When chromium aluminum carbide MAX phase is calculated with DFT-r2SCAN, the heat of formation is -0.13 eV per atom.
We ran DFT-r2SCAN on InMo₃N₅ (#63) and found that its volumetric mass density is 7.81 g/cc, its E_hull (compound itself excluded from the hull) is 110 meV per atom, its cohesive energy of the solid is 5.15 eV per atom and its total DOS at the Fermi energy is 0.06 per eV per atom.
We ran r2SCAN+rVV10 on ordered Sn₀.₇₅Ge₀.₂₅Te (#6) and found that its heat of formation is -0.20 eV per atom.
When Y₃Rh₂Sb₃ (#139) is calculated with DFT-r2SCAN, the bulk modulus B is 79 GPa.
We ran r2SCAN+U on MnTe6O13 (R-3) and found that its cell volume per atom is 14.8 Å³/atom. In experiments on it, the volume is 14.57 Å³/atom (298 K, diffraction).
We ran DFT-r2SCAN on BaLa3O3 (Pm) and found that its net spin moment is 0.01 μB per atom.
We ran r2SCAN+U on NbW3O8 (Fmmm) and found that its heat of formation is -2.19 eV per atom.
When Ca₁₀Al₆Si₁₃N₃₀ (#1) is calculated with DFT-r2SCAN, the shear modulus G is 97 GPa and the Young's modulus is 244 GPa.
When silver antimony sulfide (#62) is calculated with DFT-HSE06, the theoretical energy band gap is 1.51 eV. Experiment gives AgSbS2 (phase not stated) a band gap of 1.72 eV.
When KBa₂RuNb₂O₉ (#194) is calculated with DFT-r2SCAN, the bulk modulus B is 163 GPa.
When Hg₂PoS (#216) is calculated with r2SCAN+rVV10, the cell volume per atom is 31.5 Å³/atom.
When CoWO₃(SeO₄) (#4) is calculated with r2SCAN+U+rVV10, the volumetric mass density is 5.60 g/cc and the E_hull (compound itself excluded from the hull) is 48 meV per atom.
When SrMn₃S₄ (#13) is calculated with DFT-r2SCAN, the max. atomic moment is 3.99 μ_B, the saturation magnetization is 0.00 T and the lowest energy among non-FM spin configurations, referenced to FM is -333 meV per magnetic atom.
When BaAlRhO₄ (#143) is calculated with DFT-r2SCAN (remark: the magnetic order is undecided), the net spin moment is 0.00 μB per atom.
When LaTaCuSi (#12) is calculated with DFT-r2SCAN, the net spin moment is 0.00 μB per atom.
When VBrF₂ (#123) is calculated with r2SCAN+U, the max. atomic moment is 1.52 μ_B, the saturation magnetization is 0.00 T and the lowest energy among non-FM spin configurations, referenced to FM is -11.5 meV per magnetic atom.